First-principles data

Q: What does DFT (r2SCAN) give for NbMo2 (P-3m1) (+1.2% biaxial strain in the (0001) plane)?
A: The lowest optical phonon frequency at Γ (imaginary shown as negative) is 194.1 cm-1.

Task: estimate the r²SCAN+D3(BJ) result for BrPZn2 (P3m1, #156).
Answer: volume 23.3 Å3/atom

Task: estimate the PET-OMAD-S (machine-learned potential) result for ordered Cd0.5Zn0.5Se (P-4m2, #115).
Answer: single-crystal elastic constant C44 29.15 GPa, ν_VRH 0.332, polycrystalline P-wave velocity 3.898 km s⁻¹, S-wave velocity of the polycrystalline material 1.956 km s⁻¹ and ΘD (elastic) 223.0 K

Q: What does SevenNet-l3i5 (machine-learned potential) give for Ca2SnTiO6 (P4/mmm) (remark: without LO-TO splitting)?
A: The top zone-centre optical mode is 788 cm-1.

Task: estimate the DFT (PBE) result for Al8CuNiTi2 (P4/mmm, #123).
Answer: magnetic moment 0.07 Bohr magnetons per atom

Q: What does RPBE give for a sheet of ordered BiSbSe0.5Te2.5 (uniaxial strain of +3% parallel to the shortest primitive vector)?
A: The CBM depth below vacuum is 4.53 eV.

Q: What does DFT (PBE) give for ordered Cs0.5Rb0.5MgCl3 (P-6m2, #187) (biaxially strained by -3% in the (0001) plane)?
A: The (0001) out-of-plane strain is 0.522 %.

Q: What does DFT (r2SCAN) give for a sheet of Bi2PbSe4 (in-plane uniaxial ε = +3%, ⊥ shortest lattice translation, other dimensions kept constant)?
A: The average electron effective mass is 0.13 m_0.

Task: estimate the DFT (PBE) result for Ta3V8W (R3m, #160) (biaxially strained by +2.4% in the (0001) plane).
Answer: (0001) out-of-plane strain -2.652 %

Q: What does GW (G0W0@PBE) give for 2H-copper aluminum dioxide?
A: The calculated bandgap energy is 3.19 eV.

Task: estimate the PBE+U result for F6FeNiTl (C2/c, #15).
Answer: largest atomic spin magnetic moment 4.420 μ_B

Task: estimate the DFT (PBE) result for GeMgO7Si2 (C2, #5).
Answer: average nearest-neighbor distance at the 6-coordinate Ge site 1.924 angstrom

Task: estimate the DFT (PBEsol) result for Hg2B (Pnnm) (on the lattice of Ag2B).
Answer: near-Fermi-level density of states (DOS, window half-width ≈ 0.2 eV) 0.331 states/eV per atom

Q: What does mBJ give for AuF4Sc (R-3m, #166) (remark: doubtful)?
A: The hole effective mass (harmonic mean over directions) is 7.779 m_0.

Task: estimate the DFT (PBE) result for Hf8O13 (R-3, #148).
Answer: single-crystal elastic constant C33 214.3 GPa, single-crystal elastic constant C44 87.40 GPa, ν_VRH 0.314, polycrystalline P-wave velocity 5.149 km s⁻¹, S-wave velocity of the polycrystalline material 2.680 km s⁻¹ and ΘD (elastic) 369.1 K

Task: estimate the WC result for Pb3STe2 (P-3m1, #164).
Answer: single-crystal elastic constant C33 69.73 GPa, single-crystal elastic constant C44 47.67 GPa, ν_VRH 0.262, polycrystalline P-wave velocity 3.308 km s⁻¹, S-wave velocity of the polycrystalline material 1.878 km s⁻¹ and ΘD (elastic) 197.7 K

Task: estimate the DFT (PBE) result for fluorite-type nickel disilicide.
Answer: lowest optical phonon frequency at Γ (imaginary shown as negative) 297.6 cm-1

Measurements on SiC (2H, P63mc) at ambient pressure find a band gap of 3.2 eV.
Q: What does GLLB-SC give for wurtzite carborundum (under an applied pressure of 5 GPa)?
A: The calculated bandgap energy is 3.81 eV.

Task: estimate the DFT (PBEsol) result for BaO6SnZr2 (P4/mmm, #123) (under an applied pressure of 4 GPa).
Answer: volume 14.1 Å3/atom

Task: estimate the DFT (LDA) result for tetragonal lead(II) titanate (P4mm, #99) (under biaxial strain of +1.6% in the (110) plane, other dimensions fixed).
Answer: hole effective mass (harmonic mean over directions) 0.467 m_0, strain energy Es 5.085 meV per atom and mean in-plane stress (negative in compression) 4.048 GPa

Q: What does PBE0 give for InBN2 (P-6m2)?
A: The calculated bandgap energy is 0.00 eV.

Experimentally, NiO (Fm-3m) has a band gap of 3.6 eV.
Task: estimate the DFT (PBE) result for nickelous oxide (F-43m, #216).
Answer: calculated bandgap energy 0.00 eV

Q: What does MACE-MPA-0 (machine-learned potential) give for NiPSc (F-43m, #216)?
A: The volume is 15.0 Å3/atom.

Q: What does DFT (r2SCAN) give for ordered Ba0.5Sr0.5TiO3 (P4/mmm, #123) (at the lattice parameters of BaSrHf2O6) (remark: doubtful)?
A: The hole effective mass (harmonic mean over directions) is 1.319 m_0.

Q: What does DFT (PBEsol) give for AlGaInN3 (Cm, #8) (biaxially strained by -1% in the (001) plane)?
A: The calculated bandgap energy is 1.29 eV.

In experiments on unstrained SrBiO2Cl (Cmcm), the band gap is 3.5 eV (powder).
Task: estimate the hybrid DFT (HSE06) result for SrBiO2Cl (Cmcm) (on the lattice of SrBiO2Br).
Answer: calculated Eg^dir 4.561 eV

Q: What does rigid-ion Morse (force field) give for ordered Mg0.2Zn0.8O (R3m, #160) (under biaxial strain of +3% in the (0001) plane, other dimensions fixed)?
A: The strain energy Es is 20.49 meV per atom and the mean in-plane stress (negative in compression) is 8.642 GPa.

Q: What does DFT (PBE) give for Co3Fe2Pt3 (P-4m2, #115) (biaxially strained by +1.6% in the (001) plane)?
A: The cell parameter a is 3.802 angstrom, the cell parameter along the c axis is 7.352 angstrom, the crystallographic density Dx is 13.65 g/cm3, the nearest-neighbor distance averaged over all atoms is 2.613 angstrom, the min. Fe–1NN distance is 2.587 angstrom and the distance from iron to the furthest atom in its first coordination sphere is 2.702 angstrom.

Q: What does DFT (PBE) give for ordered In0.5Al0.5Bi (P3m1, #156) (at the lattice parameters of InAlSb2)?
A: The nearest-neighbor distance averaged over all atoms is 2.746 angstrom and the average nearest-neighbor distance at the 4-coordinate Bi site is 2.786 angstrom.

Q: What does DFT (r2SCAN) give for Al2GaN4Y (C2/m, #12) (-0.5% uniaxial deformation along [100])?
A: The distance from aluminum to the furthest atom in its first coordination sphere is 2.267 angstrom and the mean lateral strain ε_lat is 0.111 %.

Task: estimate the PW91 result for CGe2Si (Pmm2, #25) (under an applied pressure of 5 GPa).
Answer: near-Fermi-level density of states (DOS, window half-width ≈ 0.4 eV) 0.134 states/eV per atom

Q: What does DFT (PBE) give for Cd3In2 (P-3m1) (on the lattice of Au3In2) (remark: doubtful: the k-mesh, or the interpolation on it, may be too coarse)?
A: The near-Fermi-level density of states (DOS, window half-width ≈ 0.2 eV) is 0.264 states/eV per atom.